| Compound | Space group | Case | Method | Remark | V/N [A^3/atom] | experimental value |
|---|---|---|---|---|---|---|
| GaBiCl₆ | No. 148 | - | PBEsol | - | 24.5 | - |
| L12 Al₃Pu | - | - | HSE06 | not the ground state | 19.2 | - |
| Cu₂MgF₁₂ | No. 115 | at 0.5 GPa | PBEsol+D3(BJ) | - | 12.3 | - |
| CaMg5Se6 | C2/m | +1.6% biaxial strain in the (100) plane | r2SCAN-L | - | 21.6 | - |
| Fe₇Sc₂ | No. 12 | - | PET-OMat-S (machine-learned potential) | - | 13.4 | - |
| In2GaTeSe2 | Cm | -3% uniaxial strain along [100] | r2SCAN+D3(BJ) | - | 29.5 | - |
| AlIn₂Sb₃ | No. 139 | - | PBEsol | - | 26.0 | - |
| C₁₀H₁₀Cl₂HgN₆O₂ | No. 2 | - | rVV10 | - | 10.9 | volume = 11.54 Å³/atom (298 K, diffraction) |
| Nb₆PbS₁₆ | No. 38 | - | r2SCAN | - | 23.1 | - |
| wurtzite zinc telluride | No. 186 | +1.5% biaxial strain in the (11-20) plane | r2SCAN | - | 29.2 | unstrained ZnTe (P63mc): volume = 27.59 Å³/atom (diffraction) |
| GeSnS₂Te₂ | No. 164 | - | r2SCAN+D3(BJ) | - | 25.9 | - |
| NiPd₃PtFe₅ | No. 99 | -0.5% biaxial strain in the (100) plane | SevenNet-l3i5 (machine-learned potential) | - | 13.5 | - |
| ZnIn₂N | No. 63 | - | PBEsol | - | 16.7 | - |
| FeCo5Pd | R3m | -2.4% uniaxial strain along [11-20] | PBEsol | - | 11.2 | - |
| NbLi₂F₆ | No. 162 | - | r2SCAN+D3(BJ) | - | 10.5 | volume = 10.95 Å³/atom (diffraction) |
| Tl2MnF6 | P-3m1 | - | CHGNet 0.3.0 (machine-learned potential) | - | 16.6 | - |
| NbSrS₃ | No. 221 | - | PET-MAD-S 1.6 (machine-learned potential) | - | 22.8 | - |
| Pb2FeNbO6 | Fm-3m | +2.4% uniaxial strain along [110] | PET-OMat-S (machine-learned potential) | not the ground state | 13.1 | - |
| SnZnCu₂S₂Se₂ | No. 1 | - | r2SCAN | - | 21.4 | - |
| Ir₃Mo | No. 194 | -1% biaxial strain in the (0001) plane | PBEsol | - | 14.0 | unstrained Ir3Mo (P63/mmc): volume = 14.29 Å³/atom (diffraction) |
| BaCuAlH6 | F-43m | - | LDA | - | 11.2 | - |
| TiRu2Pt | P4/mmm | - | PBEsol | - | 14.0 | - |
| Al₄Co₃Pt | No. 123 | - | WC | - | 12.1 | - |
| MnCu₂AgSe₄ | No. 42 | - | MACE-MPA-0 (machine-learned potential) | - | 23.0 | - |
| BiTi₂Zr₂Sb | No. 107 | - | PBEsol | - | 20.6 | - |
| Co₄WNb₅ | No. 123 | +1.5% uniaxial strain along [001] | SOGGA | - | 14.3 | - |
| Au₂Ta | No. 65 | - | r2SCAN | - | 17.6 | - |
| silver thioaluminate | No. 166 | - | PBEsol+U | - | 19.3 | AgAlS2 (P3m1): volume = 18.14 Å³/atom (diffraction) |
| montroydite (mercury monoxide) | No. 62 | - | HSE06+D3 | - | 17.2 | volume = 16.07 Å³/atom (diffraction) |
| Ga₂TeSe | No. 156 | - | vdW-DF | - | 31.9 | - |
| Y₅O₇ | No. 12 | - | HISS | - | 13.5 | - |
| AlGa₄BP₆ | No. 156 | - | r2SCAN | - | 18.9 | - |